DFT-PBE gives a (100)-oriented surface of NaLaTi2O6 (sodium lanthanum titanate) in I-42m (10.9 Å thick film) a theoretical minimum direct band gap of 2.461 eV.
DFT-PBEsol gives S substituting for N (site 1 of 2) in Ga3N2As in P3m1 (1 in 8) a near-Fermi-level density of states (DOS, window half-width ≈ 0.4 eV) of 0.156 states/eV per atom.
DFT-PBE gives a (100)-oriented surface of Al6In in C2/m (4.7 Å thick film) a near-Fermi-level density of states (DOS, window half-width ≈ 0.2 eV) of 0.433 states/eV per atom.
DFT-PBE gives a neutral Si vacancy (next to 3 Hf, 9 Si and 2 Ti) in TiHfSi4 in F222 (36-atom supercell) a near-Fermi-level density of states (DOS, window half-width ≈ 0.4 eV) of 0.429 states/eV per atom.
DFT (LDA) gives neutral W on the Se site in 2H-tungsten diselenide (24-atom supercell at +0.5% (0001) epitaxial strain) a theoretical widest gap in the density of states around E_F of 0.510 eV and a theoretical energy gap between occupied and unoccupied states of 0.000 eV. Measurements on undoped WSe2 (layer-type, P63/mmc) find a band gap of 1.2 eV.
r2SCAN+D3(BJ) predicts that CdI2-type magnesium bromide has a theoretical minimum direct band gap of 5.196 eV. Experiment gives MgBr2 (P-3m1) a band gap of 8.2 eV.
PBEsol+D3(BJ) predicts that a 2D sheet of SnSSe in C2/m (1 ML) has a theoretical bandgap of 0.87 eV. As measured, SnSSe (alloy, P-3m1) has a band gap of 1.59 eV (nanostructure, diffuse reflectance).
DFT-PBE gives a (10-10)-oriented surface of ZrSiC2 in P63mc (14.3 Å thick film) a theoretical minimum direct band gap of 0.340 eV.
PBE+D3(BJ) predicts that Cd3Br5Cl in Cm has a mean electronic dielectric constant ε_∞ of 4.019 and a direction-averaged n(0) of 2.005.
DFT-PBEsol gives NiCoGe2Si2 in R3m a near-Fermi-level density of states (DOS, window half-width ≈ 0.2 eV) of 0.204 states/eV per atom.
DFT-PBEsol predicts that ZnCd2Te3 in Cm has an average volume per atom of 32.0 A^3/atom.
r2SCAN+SOC gives a 2D sheet of MoWTe4 in Pmn21 (N = 3 layers) a vacuum work function of 4.48 eV.